With GAM, we obtain for CuNiSr2Sb2 (P-6m2) a cell volume per atom of 27.2 Å³/atom.
Calculations on AgPS (Pnma) (at 1.5 GPa) with DFT-HSE06 yield an a-axis length of 11.95 Å, a b of 3.505 Å, a lattice constant c of 5.874 Å, a density ρ of 4.616 g/cm³, an average nearest-neighbor distance of 2.181 Å and a shortest Ag nearest-neighbour distance of 2.422 Å.
Calculations on AlAs (P42/mnm) (ε_[110] = -1.2%, uniaxial) with DFT-PBEsol (remark: without LO-TO splitting) yield an ω_max(Γ) of 376 cm⁻¹. Measurements on unstrained AlAs (zinc blende, F-43m) find a highest zone-centre phonon of 363 cm⁻¹ (Raman).
With DFT-PBEsol, we obtain for Cs2RbK3At6 (Cm) a reciprocal of the direction-averaged inverse hole effective mass of 0.864 mₑ, a G_VRH of 4.64 GPa, a VRH-averaged elastic modulus E of 12.08 GPa, a highest phonon frequency at q = 0 for the cell used in the calculation of 110.7 cm⁻¹, a formation energy referenced to the P-3m1 phases of CsK2At3 and CsRb2At3 of 0.780 meV per atom and a Poisson's ratio νH in the Hill approximation of 0.301.
Calculations on Rh2MgSi (P4/mmm) with rSCAN yield a density of electronic states g(E) within roughly 0.2 eV on either side of the Fermi level of 0.394 states/eV per atom and a mean Fermi speed of 4.238 10⁵ m/s.
Calculations on Ru4GeSi3 (R3) (at 2 GPa) with DFT-r2SCAN yield a change in cell volume of -0.917 %.
With PET-OMat-S (machine-learned potential), we obtain for IrRu5CrTi (Amm2) a cell volume per atom of 13.9 Å³/atom.
With DFT-PBEsol, we obtain for Al4W3VNb4 (P2/m) an E_f of -0.12 eV atom⁻¹.
With N12-SX, we obtain for CdNaI3 (C2/m) a calculated energy band gap of 2.98 eV.
With vdW-DF3-opt2, we obtain for Bi2ZnCaBa (Cmc21) (under biaxial strain of +1% in the (001) plane) a cell volume per atom of 32.9 Å³/atom.
Calculations on SrHSI (P63mc) with MN15 yield a calculated energy band gap of 5.71 eV.
Calculations on Sn2Zr6O (P-3m1) with DFT-HSE06 yield a calculated energy band gap of 0.00 eV.